Relaxed structures from a DFT study of Pt on Pb's site in PbTiO3 (P4mm)

They can include metastable forms and reference structures, such as a clean host or a free molecule. Learned potentials proposed many of the starting structures, and made any amorphous part.

A periodic cell (36 O, 11 Pb, 1 Pt and 12 Ti atoms), relaxed in HSE06:
60
Lattice="7.6846 -3.8423 4.4826 3.8423 7.6846 -4.4826 -3.8423 7.6846 4.4826" pbc="T T T"
Pt 3.844 7.68 -2.919
O 3.845 5.681 -2.827
Ti 5.833 5.708 -2.409
O 1.882 5.74 -0.69
O 5.818 5.751 -0.691
O 1.895 9.637 -0.677
O 2 1.989 -0.603
Pb -0.031 3.848 0.045
Pb 3.861 3.866 0.047
Pb 7.712 3.859 0.04
Pb -0.026 7.683 0.119
Pb 7.664 7.725 0.093
Pb -0.013 11.522 0.061
Pb 3.881 11.506 0.1
Pb 3.857 7.71 0.17
O 2.002 0 1.638
O 5.743 -0.006 1.645
O 3.857 1.947 1.612
O 7.669 1.898 1.631
O -0.005 1.994 1.638
O 9.53 3.848 1.646
O 1.927 3.863 1.611
O 5.781 3.852 1.622
O -0.006 5.75 1.646
O 3.842 5.761 1.647
O 7.671 5.776 1.644
O 1.903 7.683 1.661
O 5.772 7.692 1.673
O -0.002 9.615 1.655
O 3.847 9.603 1.685
O 1.934 11.508 1.653
Ti 5.76 1.929 2.083
Ti 9.542 1.86 2.078
Ti 1.986 1.992 2.053
Ti 1.909 5.762 2.101
Ti 5.751 5.754 2.112
Ti 9.54 5.832 2.09
Ti 1.916 9.6 2.122
Ti 5.778 9.614 2.203
O 5.758 1.932 3.803
O 1.967 1.966 3.769
O 1.915 5.74 3.82
O 5.763 5.748 3.83
O 1.912 9.607 3.841
O 5.688 -1.842 3.878
O -1.841 5.696 3.888
O 5.714 9.539 3.907
Pb 0.008 7.661 4.526
Pb 3.827 7.642 4.578
Pb 3.839 3.836 4.666
O 5.746 0.022 6.136
O 0.021 5.741 6.122
O 5.745 7.663 6.134
O 3.844 1.921 6.194
O 1.913 3.837 6.192
O 5.783 3.841 6.186
O 3.841 5.767 6.189
Ti 5.761 1.934 6.666
Ti 5.765 5.749 6.66
Ti 1.938 5.764 6.656

A periodic cell (36 O, 11 Pb, 1 Pt and 12 Ti atoms, charge +4), relaxed in HSE06 with forces of up to 0.18 eV/Å left:
60
Lattice="7.6846 -3.8423 4.4826 3.8423 7.6846 -4.4826 -3.8423 7.6846 4.4826" pbc="T T T"
O 3.59 6.305 -2.761
O 3.741 9.277 -2.696
Ti 5.859 5.719 -2.298
O 5.784 5.72 -0.578
O 1.484 1.549 -0.471
O 1.822 5.723 -0.523
O 1.814 9.588 -0.512
O 10.174 4.234 -0.284
Pb 7.636 3.759 -0.049
Pb 3.784 7.638 0.129
Pb 7.658 7.715 0.083
Pb 3.863 3.878 0.201
Pb -0.026 4.021 0.211
Pb -0.021 7.676 0.154
Pb 3.827 11.454 0.161
Pt 0.434 0.119 0.56
O 5.781 3.82 1.612
O 7.86 5.608 1.638
O 5.826 7.632 1.574
O 2.015 -0.017 1.731
O 5.831 -0.011 1.702
O 3.852 1.93 1.748
O 7.828 2.071 1.676
O 3.831 5.711 1.735
O 3.816 9.651 1.668
O 1.773 11.589 1.72
O 1.808 3.812 1.796
O 1.94 7.677 1.779
O -0.062 5.822 1.877
O -0.084 9.526 1.861
Ti 5.827 1.914 2.113
Ti 5.785 5.724 2.067
Ti 5.747 9.552 2.086
Ti 9.568 1.71 2.219
Ti 1.989 1.972 2.213
Ti 1.851 5.796 2.24
Ti 1.847 9.581 2.161
Ti 9.57 5.982 2.25
O 6.09 -2.096 3.796
O 5.867 1.923 3.823
O 5.867 5.804 3.78
O 5.703 9.354 3.769
O 1.971 1.892 3.922
O 1.964 9.601 3.889
O 1.934 5.815 3.979
O -2.469 6.268 4.006
Pb 3.865 7.656 4.437
Pb 3.881 3.803 4.457
Pb 7.585 7.607 4.59
Pb 0.105 7.71 4.63
O 1.932 3.859 6.02
O 3.901 5.752 6.018
O 3.859 1.907 6.078
O 5.704 3.845 6.114
O 0.013 5.734 6.241
Ti 2.033 5.688 6.416
O 5.812 7.605 6.374
O 5.778 0.091 6.475
Ti 5.66 5.636 6.748
Ti 5.589 2.085 6.781

A periodic cell (36 O, 11 Pb, 1 Pt and 12 Ti atoms, charge +3, net moment 1 μB), relaxed in HSE06 with forces of up to 0.12 eV/Å left:
60
Lattice="7.6846 -3.8423 4.4826 3.8423 7.6846 -4.4826 -3.8423 7.6846 4.4826" pbc="T T T"
O 3.75 5.689 -2.395
Ti 5.623 5.82 -2.194
O 1.372 1.443 -0.666
O 5.785 5.801 -0.477
O 1.457 6.131 -0.506
O 1.479 9.244 -0.502
Pb 7.852 3.844 -0.038
Pb 7.686 7.643 0.004
Pb 3.763 11.555 0.15
Pb 3.817 7.644 0.223
Pb -0.057 3.821 0.335
Pb 3.846 3.825 0.256
Pb -0.086 11.555 0.307
Pb 0.056 7.69 0.37
O 7.777 1.927 1.444
O 5.82 3.847 1.508
O 7.791 5.764 1.456
O 5.89 -0.031 1.668
O 9.55 3.84 1.749
O 5.883 7.716 1.708
O 3.864 9.634 1.73
O 1.868 11.545 1.712
O 3.874 1.941 1.759
O 1.863 3.842 1.776
O -0.062 5.82 1.788
O 3.846 5.757 1.783
O 1.853 7.691 1.762
O -0.065 9.563 1.784
Ti 5.858 9.671 1.841
O 1.984 -0.007 1.932
Ti 5.896 1.954 2.022
Ti 5.93 5.724 2.018
O -0.078 1.986 2.088
Ti 1.909 5.745 2.249
Ti 1.905 9.645 2.21
Ti 1.802 1.838 2.31
Ti 9.55 2.051 2.259
Ti 9.57 5.63 2.264
O 6.269 -2.435 3.586
O 6.281 10.117 3.573
O 6.165 2.174 3.72
O 6.194 5.494 3.718
O -2.468 6.245 3.82
O 1.925 9.607 3.916
O 1.916 1.825 4.037
O 1.891 5.829 3.965
Pb 4.013 3.827 4.246
Pb 3.849 7.711 4.52
Pb -0.089 7.721 4.765
O 3.936 1.96 5.789
O 1.927 3.836 5.779
O 3.931 5.711 5.779
O 5.868 3.844 5.892
O 0.06 5.729 6.215
Ti 1.989 5.687 6.337
O 5.714 0.059 6.397
O 5.691 7.629 6.36
Ti 5.637 1.933 6.605
Ti 5.629 5.747 6.597
Pt 3.816 3.843 8.219

A periodic cell (36 O, 11 Pb, 1 Pt and 12 Ti atoms, charge +4, net moment 2 μB), relaxed in HSE06:
60
Lattice="7.6846 -3.8423 4.4826 3.8423 7.6846 -4.4826 -3.8423 7.6846 4.4826" pbc="T T T"
Pt 3.828 7.68 -3.211
O 3.795 5.778 -2.92
Ti 5.954 5.645 -2.509
O 5.857 5.727 -0.791
O 1.908 9.716 -0.702
O 1.866 5.74 -0.648
O 2.02 1.994 -0.471
Pb 3.891 3.91 -0.017
Pb 3.861 7.737 -0.007
Pb 3.913 11.436 0.023
Pb 7.599 3.859 0.055
Pb -0.062 3.955 0.096
Pb 0.009 11.43 0.072
Pb -0.07 7.65 0.18
O 3.85 5.796 1.443
O 1.871 -0.016 1.535
O 1.933 7.708 1.489
O 5.716 7.692 1.534
O 3.864 9.598 1.51
O 5.95 0.004 1.564
O 3.922 1.833 1.619
O 0 1.876 1.586
O 9.617 3.838 1.571
O 1.972 11.482 1.646
O 7.667 1.954 1.696
O 1.992 3.908 1.69
O 5.729 3.879 1.681
O -0.008 9.613 1.733
O 0.042 5.808 1.754
O 7.6 5.797 1.753
Ti 2.086 2.072 1.984
Ti 1.992 5.859 2.048
Ti 9.472 1.818 2.128
Ti 5.77 1.997 2.143
Ti 5.647 5.836 2.096
Ti 9.432 5.914 2.063
Ti 1.968 9.555 2.071
Ti 5.676 9.492 2.216
Ti -1.964 5.774 2.301
Ti -1.889 9.539 2.318
O 1.976 1.93 3.7
O 2.328 6.147 3.76
O 5.364 6.095 3.815
O 2.139 9.413 3.787
O 5.761 1.908 3.863
O 5.239 9.081 3.892
O 5.658 -1.817 3.963
O -1.856 5.628 3.996
Pb 3.795 0.094 4.521
Pb 0.201 7.676 4.479
Pb 3.822 3.791 4.775
Pb 3.872 7.528 4.796
O 0.106 5.827 6.116
O 5.784 0.05 6.17
O 3.86 5.766 6.23
O 5.669 7.642 6.213
O 5.743 3.826 6.294
O 3.777 1.864 6.361
O 1.897 3.794 6.355
Ti 1.953 5.674 6.757

A periodic cell (36 O, 11 Pb, 1 Pt and 12 Ti atoms, charge +4), relaxed in DD-RSH-CAM with forces of up to 0.32 eV/Å left:
60
Lattice="7.6846 -3.8423 4.4826 3.8423 7.6846 -4.4826 -3.8423 7.6846 4.4826" pbc="T T T"
O 3.537 6.32 -2.776
O 3.724 9.281 -2.711
Ti 5.887 5.72 -2.3
O 5.812 5.733 -0.59
O 1.478 1.534 -0.466
O 1.802 5.706 -0.529
O 1.812 9.612 -0.504
O 10.188 4.215 -0.326
Pb 7.644 3.755 -0.036
Pb 3.779 7.634 0.139
Pb 7.641 7.725 0.094
Pb -0.102 11.428 0.135
Pb 3.872 3.886 0.21
Pb -0.023 4.047 0.23
Pb -0.023 7.678 0.187
Pb 3.844 11.453 0.17
Pt 0.42 0.121 0.56
O 5.787 3.823 1.612
O 5.821 7.638 1.562
O 1.992 -0.023 1.73
O 5.828 -0.022 1.692
O 3.852 1.924 1.733
O 7.82 2.047 1.673
O 7.869 5.629 1.651
O 3.838 5.714 1.725
O 3.815 9.643 1.652
O 1.79 11.592 1.726
O 1.823 3.807 1.796
O 1.942 7.675 1.786
O -0.05 5.824 1.87
O -0.08 9.533 1.857
Ti 5.83 1.912 2.105
Ti 5.798 5.73 2.06
Ti 5.743 9.554 2.081
Ti 9.555 1.693 2.225
Ti 1.989 1.965 2.196
Ti 1.86 5.792 2.242
Ti 1.852 9.584 2.162
Ti 9.566 6.015 2.271
O 5.673 9.349 3.749
O 6.094 -2.126 3.772
O 5.868 1.926 3.801
O 5.866 5.81 3.761
O 1.988 1.884 3.895
O 1.982 9.599 3.878
O 1.947 5.811 3.972
O -2.486 6.279 4.013
Pb 3.871 7.65 4.436
Pb 3.876 3.798 4.477
Pb 0.113 7.711 4.643
O 1.927 3.857 6.009
O 3.901 5.734 6.034
O 3.855 1.92 6.091
O 5.709 3.845 6.138
O 0.021 5.742 6.234
Ti 2.043 5.691 6.414
O 5.799 7.593 6.379
O 5.771 0.117 6.5
Ti 5.573 2.09 6.802
Ti 5.655 5.632 6.763

A periodic cell (36 O, 11 Pb, 1 Pt and 12 Ti atoms, charge +3, net moment 1 μB), relaxed in DD-RSH-CAM with forces of up to 0.17 eV/Å left:
60
Lattice="7.6846 -3.8423 4.4826 3.8423 7.6846 -4.4826 -3.8423 7.6846 4.4826" pbc="T T T"
O 3.746 5.693 -2.393
Ti 5.612 5.822 -2.174
O 5.784 5.792 -0.469
O 1.442 6.166 -0.517
O 1.465 9.213 -0.514
Pb 7.846 3.843 -0.017
Pb 7.686 7.636 0.035
Pb 3.825 7.64 0.247
Pb 3.757 11.572 0.182
Pb 3.848 3.814 0.289
Pb -0.077 11.567 0.331
Pb -0.042 3.809 0.36
Pb 0.073 7.69 0.39
O 7.778 1.931 1.468
O 5.812 3.844 1.527
O 7.79 5.759 1.479
O 5.886 -0.03 1.66
O 9.546 3.84 1.743
O 5.881 7.716 1.693
O 3.862 9.638 1.725
O 1.865 11.55 1.737
O 3.873 1.935 1.774
O 1.861 3.84 1.814
O -0.05 5.822 1.772
O 3.838 5.755 1.79
O 1.849 7.691 1.756
O -0.052 9.559 1.759
Ti 5.862 9.678 1.818
O 1.98 -0.008 1.948
Ti 5.899 1.952 2.034
Ti 5.931 5.723 2.023
O -0.081 1.983 2.092
Ti 1.909 9.646 2.217
Ti 1.789 1.832 2.333
Ti 9.547 2.061 2.265
Ti 9.566 5.618 2.267
Ti 1.908 5.75 2.261
O 6.283 10.129 3.535
O 6.273 -2.445 3.551
O 6.154 2.166 3.72
O 6.182 5.497 3.712
O -2.48 6.259 3.758
O -2.481 9.11 3.757
O 1.93 9.613 3.911
O 1.893 5.829 3.967
O 1.911 1.829 4.05
Pb 4.023 3.829 4.249
Pb 3.836 7.718 4.549
Pb -0.097 7.721 4.787
O 3.938 1.964 5.789
O 1.924 3.839 5.771
O 3.937 5.708 5.779
O 5.885 3.844 5.866
O 0.067 5.737 6.215
Ti 1.998 5.683 6.321
O 5.706 7.626 6.343
O 5.727 0.06 6.37
Ti 5.649 1.935 6.569
Ti 5.642 5.745 6.565
Pt 3.807 3.843 8.166

A periodic cell (36 O, 11 Pb, 1 Pt and 12 Ti atoms, charge +2), relaxed in DD-RSH-CAM with forces of up to 0.21 eV/Å left:
60
Lattice="7.6846 -3.8423 4.4826 3.8423 7.6846 -4.4826 -3.8423 7.6846 4.4826" pbc="T T T"
O 3.825 5.572 -2.742
Ti 5.686 5.744 -2.4
O 1.893 5.833 -0.693
O 5.696 5.797 -0.69
O 1.502 1.63 -0.577
O 1.874 9.609 -0.618
Pb -0.006 4.093 0.045
Pb 7.701 3.812 0.051
Pb 3.902 3.961 0.09
Pb 3.821 7.723 0.137
Pb 7.622 7.755 0.138
Pb -0.014 7.73 0.167
Pb -0.042 11.525 0.17
Pb 3.817 11.526 0.188
Pt -0.005 0.686 0.414
O 9.966 3.934 1.544
O 1.545 0.08 1.555
O 7.743 2.062 1.617
O 5.703 3.852 1.6
O 5.873 -0.022 1.718
O 3.841 1.821 1.68
O -0.004 2.089 1.657
O 1.952 3.863 1.702
O 7.701 5.67 1.683
O -0.009 5.771 1.697
O 3.832 5.793 1.66
O 1.896 7.706 1.721
O 5.819 7.673 1.666
O 3.85 9.593 1.713
O 1.957 11.516 1.7
O -0.069 9.612 1.833
Ti 5.816 1.922 2.059
Ti 9.662 1.898 2.079
Ti 2.043 2.006 2.125
Ti 5.743 5.757 2.124
Ti 1.916 5.797 2.169
Ti 9.496 5.853 2.164
Ti 1.906 9.604 2.193
Ti 5.772 9.609 2.162
O 2.001 1.88 3.829
O 5.837 1.948 3.769
O 5.753 5.737 3.828
O 6.192 -2.207 3.863
O -1.938 5.77 3.9
O 1.902 5.81 3.877
O 1.963 9.628 3.903
O 5.794 9.598 3.861
Pb 3.873 3.797 4.547
Pb 0.048 7.596 4.611
Pb 3.87 7.672 4.587
O 3.839 5.699 6.031
O 3.843 1.931 6.129
O 5.745 3.84 6.143
O 1.893 3.856 6.132
O 5.732 0.018 6.195
O 0.003 5.86 6.216
O 5.653 7.64 6.244
Ti 2.024 5.699 6.602
Ti 5.733 1.936 6.683
Ti 5.684 5.687 6.652

A periodic cell (36 O, 11 Pb, 1 Pt and 12 Ti atoms, charge +1, net moment 1 μB), relaxed in DD-RSH-CAM with forces of up to 0.13 eV/Å left:
60
Lattice="7.6846 -3.8423 4.4826 3.8423 7.6846 -4.4826 -3.8423 7.6846 4.4826" pbc="T T T"
Pt 3.842 7.682 -3.078
O 3.847 5.701 -2.868
Ti 5.859 5.637 -2.433
O 1.89 5.722 -0.718
O 5.836 5.71 -0.728
O 1.899 9.654 -0.714
O 2.001 1.997 -0.58
Pb 3.864 3.885 0.046
Pb 7.659 3.858 0.062
Pb -0.036 7.687 0.133
Pb 7.644 7.749 0.095
Pb -0.02 11.503 0.057
Pb 3.912 11.486 0.101
Pb 3.862 7.713 0.204
O 1.889 -0.004 1.636
O 3.851 1.926 1.618
O 7.676 1.916 1.647
O -0.006 1.981 1.594
O 9.639 3.846 1.639
O 1.928 3.886 1.621
O 5.77 3.85 1.615
O 3.843 5.774 1.646
O 7.673 5.755 1.647
O 5.753 -0.003 1.652
O -0.007 5.764 1.658
O 1.915 7.687 1.652
O 5.774 7.689 1.671
O 0.003 9.604 1.675
O 3.849 9.588 1.681
O 1.941 11.485 1.658
Ti 2.001 2.056 2.029
Ti 9.527 1.795 2.067
Ti 5.757 1.93 2.088
Ti 1.904 5.782 2.103
Ti 5.744 5.756 2.117
Ti 9.524 5.895 2.07
Ti 1.915 9.582 2.131
Ti 5.777 9.612 2.226
O 1.96 1.978 3.731
O 5.75 1.94 3.795
O 5.76 5.744 3.822
O 1.905 5.779 3.813
O 1.92 9.591 3.842
O 5.681 -1.828 3.89
O -1.836 5.687 3.903
O 5.709 9.518 3.917
Pb 7.642 0.031 4.523
Pb 0.067 7.656 4.543
Pb 3.822 7.62 4.582
Pb 3.844 3.837 4.704
O 5.744 0.044 6.141
O 0.019 5.766 6.125
O 5.753 7.643 6.149
O 3.838 1.927 6.215
O 1.9 3.839 6.22
O 5.777 3.842 6.21
O 3.841 5.766 6.22
Ti 5.76 1.947 6.694
Ti 5.767 5.734 6.694
Ti 1.944 5.76 6.681

A periodic cell (36 O, 11 Pb, 1 Pt and 12 Ti atoms), relaxed in DD-RSH-CAM with forces of up to 0.11 eV/Å left:
60
Lattice="7.6846 -3.8423 4.4826 3.8423 7.6846 -4.4826 -3.8423 7.6846 4.4826" pbc="T T T"
Pt 3.844 7.682 -2.926
O 3.844 5.69 -2.821
Ti 5.833 5.705 -2.41
O 1.878 5.735 -0.705
O 5.821 5.747 -0.707
O 1.891 9.64 -0.693
O 2.004 1.994 -0.616
Pb -0.031 3.844 0.063
Pb 3.863 3.867 0.06
Pb 7.715 3.859 0.06
Pb -0.026 7.683 0.135
Pb 7.663 7.726 0.106
Pb -0.013 11.526 0.08
Pb 3.882 11.505 0.112
Pb 3.857 7.709 0.186
O 1.995 -0.001 1.644
O 5.743 -0.006 1.644
O 3.858 1.948 1.611
O 7.669 1.897 1.63
O -0.004 1.989 1.645
O 1.93 3.864 1.612
O 5.781 3.853 1.624
O -0.005 5.751 1.647
O 3.844 5.764 1.647
O 7.672 5.779 1.642
O 9.537 3.848 1.654
O 1.906 7.684 1.661
O 5.77 7.693 1.672
O -0.001 9.614 1.656
O 3.847 9.601 1.683
O 1.935 11.507 1.652
Ti 1.987 1.992 2.049
Ti 5.76 1.929 2.08
Ti 9.54 1.858 2.076
Ti 1.911 5.762 2.099
Ti 5.753 5.755 2.111
Ti 9.54 5.832 2.087
Ti 1.916 9.6 2.121
Ti 5.776 9.612 2.202
O 5.759 1.931 3.787
O 1.97 1.967 3.753
O 1.914 5.74 3.805
O 5.765 5.749 3.816
O 1.911 9.607 3.827
O 5.683 -1.839 3.864
O -1.836 5.692 3.874
O 5.71 9.535 3.894
Pb 0.004 7.661 4.544
Pb 3.825 7.641 4.592
Pb 3.838 3.836 4.684
O 5.745 0.022 6.134
O 0.02 5.74 6.12
O 5.744 7.663 6.133
O 3.843 1.922 6.198
O 1.914 3.836 6.195
O 5.782 3.841 6.19
O 3.84 5.767 6.192
Ti 5.762 1.932 6.664
Ti 1.935 5.765 6.653
Ti 5.766 5.751 6.658

A periodic cell (36 O, 11 Pb, 1 Pt and 12 Ti atoms, charge +4, net moment 2 μB), relaxed in DD-RSH-CAM with forces of up to 0.11 eV/Å left:
60
Lattice="7.6846 -3.8423 4.4826 3.8423 7.6846 -4.4826 -3.8423 7.6846 4.4826" pbc="T T T"
Pt 3.823 7.682 -3.191
O 3.777 5.777 -2.906
Ti 5.955 5.643 -2.538
O 5.862 5.725 -0.83
O 1.844 5.744 -0.658
O 1.9 9.723 -0.713
O 2.036 1.997 -0.463
Pb 3.906 3.93 -0.019
Pb 3.856 7.746 0.012
Pb 3.924 11.417 0.026
Pb 7.614 3.868 0.056
Pb -0.083 3.987 0.108
Pb 0.015 11.445 0.087
Pb -0.065 7.645 0.212
O 3.855 5.812 1.448
O 1.856 -0.019 1.521
O 5.975 -0.003 1.529
O 1.924 7.713 1.511
O 5.718 7.695 1.54
O 3.862 9.599 1.524
O 3.936 1.832 1.615
O -0.002 1.869 1.579
O 9.611 3.849 1.596
O 1.968 11.481 1.627
O 7.668 1.966 1.681
O 2.007 3.917 1.688
O 5.731 3.893 1.685
O -0.019 9.618 1.74
O 0.04 5.798 1.756
O 7.595 5.804 1.75
Ti 2.105 2.081 1.948
Ti 9.468 1.832 2.126
Ti 5.785 2.005 2.118
Ti 5.648 5.838 2.105
Ti 2.006 5.857 2.054
Ti 9.424 5.911 2.064
Ti 1.953 9.569 2.075
Ti 5.666 9.48 2.231
Ti -1.965 5.762 2.32
Ti -1.888 9.534 2.335
O 1.977 1.919 3.65
O 5.787 1.893 3.828
O 2.343 6.144 3.756
O 5.36 6.095 3.816
O 2.075 9.477 3.781
O 5.642 -1.819 3.938
O 5.221 9.06 3.891
O -1.863 5.61 4.007
Pb 3.783 0.098 4.521
Pb 0.251 7.686 4.477
Pb 3.828 3.766 4.81
Pb 3.909 7.483 4.811
O 0.11 5.814 6.103
O 5.775 0.05 6.173
O 3.863 5.737 6.242
O 5.643 7.639 6.217
O 5.749 3.816 6.329
O 3.78 1.863 6.364
O 1.899 3.782 6.356
Ti 1.944 5.66 6.746

A periodic cell (36 O, 12 Pb and 12 Ti atoms), relaxed in HSE06 with forces of up to 0.14 eV/Å left:
60
Lattice="7.6846 -3.8423 4.4826 3.8423 7.6846 -4.4826 -3.8423 7.6846 4.4826" pbc="T T T"
Pb 3.83 7.685 -4.33
O 3.834 5.757 -2.794
Ti 5.756 5.762 -2.332
O 1.917 1.914 -0.604
O 1.915 5.767 -0.603
O 5.767 5.758 -0.611
O 1.921 9.612 -0.615
Pb 3.841 3.838 0.142
Pb 7.677 3.834 0.143
Pb -0.011 7.685 0.143
Pb 3.829 7.686 0.134
Pb 7.673 7.689 0.144
Pb -0.011 11.534 0.148
Pb 3.832 11.532 0.146
Pb -0.012 3.838 0.15
O 1.916 -0.003 1.693
O 5.749 -0.001 1.698
O -0.006 1.919 1.69
O 3.833 1.917 1.681
O 7.677 1.919 1.7
O 1.913 3.843 1.69
O 5.752 3.842 1.688
O 9.597 3.84 1.691
O -0.011 5.765 1.685
O 3.831 5.763 1.675
O 7.675 5.759 1.696
O 1.908 7.687 1.673
O 5.752 7.683 1.682
O -0.011 9.601 1.684
O 3.834 9.604 1.674
O 1.913 11.526 1.68
Ti 1.912 5.764 2.142
Ti 5.749 5.765 2.149
Ti 9.594 5.763 2.148
Ti 1.912 9.604 2.14
Ti 5.752 9.61 2.144
Ti 1.915 1.922 2.15
Ti 5.757 1.914 2.155
Ti 9.592 1.916 2.161
O 5.757 -1.922 3.877
O 1.928 1.923 3.871
O 5.749 1.918 3.874
O -1.927 5.758 3.87
O 1.939 5.774 3.862
O 5.727 5.785 3.871
O 1.925 9.6 3.86
O 5.752 9.594 3.866
Pb 3.833 3.842 4.618
Pb -0.008 7.684 4.623
Pb 3.843 7.672 4.603
O 5.756 -0.002 6.167
O 3.833 1.918 6.175
O 1.918 3.847 6.171
O 5.75 3.844 6.17
O -0.009 5.76 6.167
O 3.833 5.764 6.179
O 5.752 7.684 6.183
Ti 5.753 1.923 6.631
Ti 1.911 5.766 6.638
Ti 5.754 5.764 6.64

A periodic cell (36 O, 12 Pb and 12 Ti atoms), relaxed in DD-RSH-CAM with forces of up to 0.14 eV/Å left:
60
Lattice="7.6846 -3.8423 4.4826 3.8423 7.6846 -4.4826 -3.8423 7.6846 4.4826" pbc="T T T"
Pb 3.829 7.689 -4.324
O 3.831 5.764 -2.798
Ti 5.753 5.769 -2.339
O 1.916 1.919 -0.63
O 1.911 5.775 -0.625
O 5.759 5.763 -0.631
O 1.919 9.612 -0.629
Pb 3.829 7.695 0.147
Pb -0.015 3.844 0.157
Pb 3.834 3.843 0.158
Pb 7.67 3.842 0.164
Pb -0.009 7.691 0.157
Pb 7.673 7.691 0.152
Pb -0.01 11.54 0.154
Pb 3.824 11.534 0.153
O 1.912 0.003 1.687
O 5.746 0.004 1.695
O -0.009 1.923 1.68
O 3.83 1.926 1.681
O 7.674 1.924 1.691
O 1.906 3.85 1.689
O 5.747 3.849 1.688
O 9.594 3.847 1.682
O -0.01 5.771 1.685
O 3.83 5.771 1.673
O 7.673 5.766 1.69
O 1.908 7.693 1.674
O 5.751 7.69 1.676
O -0.011 9.609 1.683
O 3.833 9.613 1.679
O 1.91 11.532 1.68
Ti 1.912 1.928 2.141
Ti 5.757 1.918 2.147
Ti 1.914 5.769 2.138
Ti 5.749 5.774 2.141
Ti 9.594 5.768 2.148
Ti 1.91 9.611 2.139
Ti 5.754 9.612 2.142
Ti 9.59 1.926 2.152
O 1.923 1.928 3.85
O -1.929 5.762 3.849
O 1.933 5.78 3.845
O 5.724 5.792 3.849
O 1.915 9.607 3.845
O 5.749 9.6 3.847
O 5.759 -1.92 3.857
O 5.751 1.925 3.854
Pb 3.829 3.851 4.64
Pb -0.01 7.691 4.645
Pb 3.849 7.671 4.619
O 5.753 0.003 6.163
O 3.831 1.92 6.165
O 1.91 3.848 6.169
O 5.75 3.847 6.168
O -0.011 5.759 6.17
O 3.833 5.772 6.171
O 5.754 7.692 6.174
Ti 5.751 1.927 6.623
Ti 1.914 5.771 6.631
Ti 5.753 5.769 6.627
